Simulation summary

[PBE+U] Ho2MnNiO6 double perovskite: lattice parameter along the a axis = 5.247 Å, b-axis lattice constant = 5.580 Å, lattice parameter c = 9.159 Å, β angle of the conventional unit cell = 124.5 °; vs measured: a = 5.21, b = 5.529 Å (295 K, powder X-ray Rietveld, on the paper's own axes)
[GGA-PBEsol] Hf3W3Zr2C4 (space group P3m1), +2.4% (0001) biaxial strain: average DOS within approximately ±0.4 eV of the Fermi level = 0.686 states/eV per atom, E_strained − E_unstrained = 17.66 meV atom⁻¹, average in-plane normal stress (+ tensile, − compressive) = 8.060 GPa
[r²SCAN] ZrVN2 (space group P-3m1) (remark: doubtful): heat of formation = -1.28 eV/atom
[PBE+D3(BJ)] ordered GaSe0.875S0.125 (space group P3m1), at a pressure of 1 GPa: computed smallest valence-to-conduction band gap at the same k-point = 0.793 eV
[SCAN] In5YN6 (space group P31m): average volume per atom = 16.0 Å3/atom
[CHGNet 0.3.0 (machine-learned potential)] Fe5Si3 (space group P6_3/mcm), -1% (0001) biaxial strain: average volume per atom = 11.0 Å3/atom; vs measured: unstrained Fe5Si3 (P63/mcm): volume = 11.58 Å³/atom (diffraction)
[GGA-PBE] Pr5Ni6In11 (space group Cmmm): lattice parameter along the a axis = 14.73 Å, b-axis lattice constant = 14.73 Å, lattice parameter c = 4.441 Å; vs measured: a = 14.579, b = 14.579, c = 4.4 Å (on the paper's own axes)
[r²SCAN] HfVSe4 (space group Cmmm): net magnetization = 0.19 Bohr magnetons per atom